Calculated properties

Crystal	Space group	Case	Functional	Remark	Result	experimental value
tin selenide SnSe₂	Fd3̄m	-	r2SCAN	-	mean atomic volume 27.2 Å³ per atom	SnSe2 (P-3m1): volume 25.73 Å³/atom (diffraction)
titanium sulfide Ti₂S	P3̄m1	-	optB88-vdW	-	ΔE_f -1.04 eV atom⁻¹	-
Cl₄MoOTl	C2	-	vdW-DF-C09	-	ΔE_f -1.56 eV atom⁻¹	-
Nb-V-Au compound NbVAu₂	P4/mmm	+1.5% biaxial strain parallel to (110), zero out-of-plane strain	PBEsol+DMFT	-	largest persistent d-electron local moment in the paramagnet 0.977 Bohr magnetons; maximum equal-time d-shell moment 2.160 Bohr magnetons; ratio of the quasiparticle effective mass to the band mass 1.621	-
magnesium vanadium oxide MgVO₂	C2/m	uniaxial [100] strain of +1%	HSE06	-	computed energy band gap 2.78 eV	-
Co3Ni	Pm-3m	at 4.5 GPa	HSE06	-	net magnetic moment μ 1.54 Bohr magnetons per atom	-
Ag4Au2TaNbS8	P-4m2	-2% biaxial strain in the (001) plane	HSE06	-	cell length a 8.540 Å; unit-cell parameter c 5.950 Å; mass density 5.188 g/cc; mean nearest-neighbor separation 2.401 Å; minimum first-shell coordination distance d_min of S 2.327 Å; longest S–X distance (X = first-shell neighbor) 2.541 Å	-
Ba₄S₇SeSi₂	P1	-	r2SCAN	-	ΔE_f -1.89 eV atom⁻¹	-
RhPt5	Cmmm	-1.5% biaxial strain in the (010) plane	r2SCAN	-	longest Pt–X distance (X = first-shell neighbor) 2.809 Å; lattice strain perpendicular to the (010) planes 1.955 %	-
AgSnGaF6	P312	at 10 GPa	PET-OMat-S (machine-learned potential)	-	mean atomic volume 13.7 Å³ per atom	-
Ti-Ir-Cu compound Ti₄IrCu₃	P4mm	-	PBEsol	-	ΔE_f -0.27 eV atom⁻¹	-
hafnium zirconium oxide HfZrO₄	P4̄m2	P = 10 GPa	PBEsol	doubtful: two programs disagree under PBEsol	mean phonon thermal conductivity κ_ph at a temperature of 300 K 8.292 W/m·K; κ_L perpendicular to c at 300 K 9.150 W/m·K; orientation-averaged phonon thermal conductivity at 300 K for isotopically pure material 8.316 W/m·K	-